Simulation summary

| formula | space group | case | theory | remark | result | expt. |
|---|---|---|---|---|---|---|
| lead tetroxide | Pbam | - | B3PW91 | - | calculated band gap 2.2 eV | Pb3O4 (P42/mbc): band gap 2.1 eV (diffuse reflectance spectroscopy) |
| U2Rh2In | P4/mbm | - | HSE06 hybrid DFT | - | calculated band gap 0.0 eV | band gap 0 eV (a metal, no gap) |
| C1 Cr1 N2 Ti2 | Fmm2 | - | PET-OMat-S (machine-learned potential) | - | formation energy -1.1 eV per atom | - |
| Cr1 Cs1 Te2 | R3m | (0001) plane strained biaxially by +1%, remaining dimensions unchanged | r2SCAN meta-GGA | - | calculated band gap 0.6 eV | - |
| Ag6 La1 Si2 | P4/mmm | - | DFT-LDA | - | calculated band gap 0.0 eV | - |
| Ga1 Ru4 Sc2 Zn1 | P4/mmm | - | PET-MAD-S 1.6 (machine-learned potential) | - | elastic constant C44 69.39 GPa; Poisson's ratio (Hill average) 0.353; longitudinal speed of sound in a polycrystal 5.278 km/s; transverse speed of sound in a polycrystal 2.514 km/s; elastic Debye temperature 342.5 K | - |
| Fe2 Ni3 Pt3 | Cm | - | PET-OMat-S (machine-learned potential) | - | volume 13 Å³ per atom | - |
| Mn4VPtC2 | Immm | - | DFT (PBEsol) | - | lattice constant a 2.677 Å; lattice constant b 5.273 Å; lattice constant c 11.21 Å; density 10.28 g/cm³; mean distance to the nearest neighbour 2.077 Å | - |
| Pt1 S6 Sn2 | C2/m | (001) plane strained biaxially by -1.5%, remaining dimensions unchanged | HSE06+D3 | - | calculated smallest direct gap 2.493 eV; energy relative to the unstrained cell 3.799 meV/atom; mean in-plane stress, positive in tension -1.740 GPa | - |
| Si1 V1 Zr1 | P-62m | using the ZrTiSi cell parameters | DFT (PBEsol) | - | density of states within about 0.2 eV of the Fermi level 1.071 states/eV per atom; spin polarisation near the Fermi level 53.71 %; largest spin moment on one atom 0.540 μB | - |
| Au2 Nb1 Se1 | R-3m | - | HSE06 hybrid DFT | - | calculated band gap 0.0 eV | - |
| Rb1 S2 Sc1 | P63/mmc | - | LAK | doubtful: it includes the strain energy of another functional's geometry | formation energy -2.0 eV per atom | - |